{"compound": "PdAl2", "space_group": "P-62m", "method": "PET-OMAD-S (machine-learned potential)", "energy of formation [eV/atom]": -0.64}
{"compound": "scheelite GeO4Zr", "method": "DFT (PBEsol)", "shear modulus (Hill average) [GPa]": 91.56, "Young's modulus (Hill average) [GPa]": 241.7, "elastic constant C11 [GPa]": 407.7, "elastic constant C12 [GPa]": 174.8, "elastic constant C13 [GPa]": 137.2, "elastic constant C33 [GPa]": 322.6}
{"compound": "Hg4SSe3", "space_group": "Amm2, no. 38", "system": "at 1 GPa", "method": "r2SCAN meta-GGA", "lattice constant a [Å]": 4.332, "lattice constant b [Å]": 10.54, "lattice constant c [Å]": 10.35, "density [g/cm³]": 7.534, "mean distance to the nearest neighbour [Å]": 2.587, "shortest distance from S to its first shell of neighbours [Å]": 2.524}
{"compound": "MgNbPd6", "space_group": "P4/mmm, no. 123", "method": "LAK", "density of states within about 0.2 eV of the Fermi level [states/eV per atom]": 0.344}
{"compound": "AlGaNP", "space_group": "P1", "system": "+2.25% uniaxial strain along [100]", "method": "DFT-LDA", "energy relative to the unstrained cell [meV/atom]": 3.103, "uniaxial stress, positive in tension [GPa]": 3.297}
{"compound": "Ge2MnNiY", "space_group": "F222, no. 22", "method": "DFT (PBEsol)", "net moment [μB/atom]": 0.61}
{"compound": "Ga4P4SZn", "space_group": "R3m, no. 160", "method": "PET-OMAD-S (machine-learned potential)", "shear modulus (Hill average) [GPa]": 43.20, "Young's modulus (Hill average) [GPa]": 109.2, "elastic constant C11 [GPa]": 143.2, "elastic constant C12 [GPa]": 48.34, "elastic constant C13 [GPa]": 39.37, "elastic constant C33 [GPa]": 153.5}
{"compound": "NiSi4Ti", "space_group": "R-3m, no. 166", "system": "+1.5% uniaxial strain along [11-20], other dimensions held", "method": "r2SCAN meta-GGA", "remark": "without LO-TO splitting", "top optical phonon [cm-1]": 418}
{"compound": "Al3Ga2Sb5", "space_group": "C2, no. 5", "method": "DFT (PBEsol)", "transverse speed of sound in a polycrystal [km/s]": 2.504, "elastic Debye temperature [K]": 269.7}
{"compound": "epsilon-Ag3Sn", "space_group": "Pmmn, no. 59", "system": "+0.75% uniaxial strain along [010]", "method": "r2SCAN meta-GGA", "volume [Å³/atom]": 18.9, "experiment": "unstrained Ag3Sn (Pmmn): volume 18.49 Å³/atom (diffraction)"}
{"compound": "As3In5P2", "space_group": "C2, no. 5", "method": "r2SCAN meta-GGA", "lattice constant a [Å]": 13.47, "lattice constant b [Å]": 6.027, "lattice constant c [Å]": 9.526, "density [g/cm³]": 5.226, "mean distance to the nearest neighbour [Å]": 2.586, "β of the conventional cell [°]": 135.0}
{"compound": "Co2SnZn", "space_group": "Fm-3m, no. 225", "system": "+1.6% biaxial strain in the (110) plane", "method": "HSE06 hybrid DFT", "calculated band gap [eV]": 0.00}